Calculated properties

Within DFT (PBEsol), orthorhombic intermetallic Y2ZnIn (space group Amm2) is found to have a frequency of the lowest Γ-point optical mode (negative values denote imaginary frequencies) of 93.51 1/cm. Within hybrid DFT (HSE06), L12 VRh3 (-0.75% uniaxial strain along [111]) is found to have a calculated energy gap of 0.0 eV. Within GAM, hexagonal LiICl2 (space group P63/mmc) is found to have a ΔE_f of -1.0 eV/atom. Within EAM (force field), Au is found to have a cell volume per atom of 17 Å³ per atom. Experimentally, it has a volume of 16.96 Å³/atom (diffraction). ZrTi2S3H3Br3 (space group Cm) was studied in HSE06+D3, where its ω_max(Γ) of the simulation cell equals 1363 1/cm and its mixing energy relative to ZrSHBr and TiSHBr in the R3m structure equals 14.09 meV per atom. Within DFT (PBEsol), LaErIr2Al (space group C2) (remark: doubtful: a label or description may not fit the structure that was computed) is found to have a cell length a of 7.078 Å. Within DFT-LDA, orthorhombic CdMgSTe (space group Pmm2) (-2.25% biaxial strain in the (100) plane) is found to have a cell volume per atom of 27 Å³ per atom. MgAl2ZrO6 (space group P-3m1) was studied in DFT (PBEsol), where its cell volume per atom equals 11 Å³ per atom. Within rev-vdW-DF2, trigonal Sr2MgS3 (strontium magnesium sulfide) (space group P-3m1) is found to have a directionally averaged hole effective mass (harmonic mean) of 0.507 m0, an isotropic shear modulus μ (Hill approximation) of 33.34 GPa, a modulus of elasticity (Hill average) of 84.03 GPa, an elastic stiffness constant C11 of 95.04 GPa and an elastic stiffness constant C12 of 39.69 GPa. Within DFT-LDA, cubic intermetallic LiZrPtGa (space group F-43m) (+4.5% biaxial strain in the (001) plane) is found to have a calculated energy gap of 1.2 eV. eta-Mn3N2 (-0.8% uniaxial strain along [001]) was studied in PBEsol+DMFT, where its maximum long-time d-shell magnetic moment in the paramagnetic phase equals 4.181 μ_B and its maximum short-time (τ = 0) d-shell moment equals 4.289 μ_B. Within MS2, cubic NiGaP (nickel gallium phosphide) (space group F-43m) (on the lattice of NiAlP) is found to have a net spin moment of 0.0 μ_B/atom.